DFT results

We ran HSE06 on a Br_S center (site 2 of 3) in wurtzite-stannite Cu2MgSiS4 (1 in 16) and found that its theoretical widest gap near the Fermi level is 1.381 eV, its theoretical gap between filled and empty levels is 1.381 eV, its net spin moment of the cell is 1 μB and its largest spin moment on one atom is 0.275 μB. Measurements on undoped Cu2MgSiS4 (Pmn21) find an optical gap of 3.2 eV (at an unstated temperature, by diffuse reflectance).
When the (11-20) surface of CaAg2S2 (P-3m1) (10.3 Å film) is calculated with PBEsol, the surface energy is 0.68 J/m2.
When LuInSe2 (Cm) is calculated with HSE06, the volume is 28.0 Å³/atom.
When the (100) surface of Mg5S4Se (I4/mmm) (7.4 Å film) is calculated with PET-OMat-S (machine-learned potential), the surface energy is 0.76 J/m2.
When Ge2As2Te5 (P-3m1) is calculated with r²SCAN, the theoretical widest gap near the Fermi level is 0.301 eV and the theoretical gap between filled and empty levels is 0.301 eV.
We ran mBEEF on a B_C center (site 1 of 2) in ordered Ge0.5Si5.5C (Cm) (1 in 6) and found that its density of states within about 0.4 eV of the Fermi level is 0.093 states/eV per atom.
We ran HSE06 on Pt2HfMgSr(100) (I-4m2) (6.5 Å film) and found that its work function is 3.45 eV.
We ran r2SCAN+rVV10 on an Au_Al center in strontium aluminum niobate (Fm-3m) (1 in 4) and found that its substitution energy is 10.91 eV.